Task: estimate the PET-OMAD-S (machine-learned potential) result for CSi9 (Imm2).
Answer: formation energy 0.09 eV per atom

Task: estimate the GGA-PBEsol result for K2CuBiBr6 (Fm-3m) (at the lattice parameters of K2CuBiI6).
Answer: hole mass (harmonic mean over directions) 0.583 m_e

Task: estimate the GW (G0W0 from PBE) result for GeSi7 (P-4m2) ((001) in-plane biaxial strain of -3%).
Answer: calculated band gap 0.68 eV

In experiments on unstrained AlSb (F-43m), the highest zone-centre phonon is 319 cm⁻¹ (infrared reststrahlen reflectivity).
Q: What does GGA-PBE give for AlSb (Pmmn) ((100) in-plane biaxial strain of +1.6%, no out-of-plane cell relaxation) (remark: without LO-TO splitting)?
A: The highest zone-center phonon frequency is 187 cm⁻¹.

Q: What does PBE+D3 give for BeSiCO (Amm2)?
A: The mean electron effective mass is 0.30 electron masses.

Q: What does MACE-MPA-0 (machine-learned potential) give for Ni2PdSn (Fm-3m) (remark: without LO-TO splitting)?
A: The highest zone-center phonon frequency is 182 cm⁻¹.

Q: What does DFT-LDA give for a 2D form of ZrSeTe (remark: doubtful: it includes the strain energy of another functional's geometry)?
A: The formation energy is -1.03 eV per atom.

Q: What does GGA-PBEsol give for Ru2Co3Ni3 (P-4m2)?
A: The density is 10.39 g/cm³, the mean distance to the nearest neighbour is 2.498 Å, the lattice constant a is 3.543 Å, the lattice constant c is 7.066 Å and the mean distance from the Ru site to its 12 nearest neighbours is 2.503 Å.

Q: What does GGA-PBEsol give for RuCoSi4 (R-3m) (at a pressure of 2.5 GPa)?
A: The calculated band gap is 0.00 eV.

Q: What does r²SCAN+rVV10 give for Ge2Sb4SeTe7 (Cm)?
A: The lattice constant a is 27.92 Å, the lattice constant b is 4.214 Å, the lattice constant c is 7.289 Å, the density is 6.237 g/cm³, the mean distance to the nearest neighbour is 2.943 Å and the β of the conventional cell is 94.94 °.

Q: What does PBE+D3(BJ) give for WReSe2Te2 (P3m1)?
A: The volume is 21.7 Å³ per atom.

Q: What does GGA-PBE give for Pt2Si3 (P6_3/mmc) ((0001) in-plane biaxial strain of +2.4%, no out-of-plane cell relaxation)?
A: The density of states within about 0.2 eV of the Fermi level is 0.332 states/eV per atom, the energy relative to the unstrained cell is 20.26 meV/atom and the mean in-plane stress, positive in tension is 7.787 GPa.

Task: estimate the r2SCAN meta-GGA result for SrTiNi2Zn (Amm2) ((001) in-plane biaxial strain of -1%).
Answer: lattice constant a 3.204 Å, lattice constant b 3.734 Å, lattice constant c 15.21 Å, density 5.811 g/cm³, mean distance to the nearest neighbour 2.489 Å and shortest distance from Sr to its first shell of neighbours 3.006 Å

Task: estimate the PET-OMat-S (machine-learned potential) result for ThGeO4 (I41/a) (-0.75% biaxial strain in the (001) plane).
Answer: energy relative to the unstrained cell 1.373 meV/atom and mean in-plane stress, positive in tension -2.254 GPa

Task: estimate the GGA-PBE result for NbNi12In3 (P4/mmm).
Answer: lattice constant a 3.714 Å and lattice constant c 14.87 Å

Q: What does Tersoff (force field) give for SiGe (C2/c)?
A: The energy relative to the Pmma order is -1.444 meV/atom.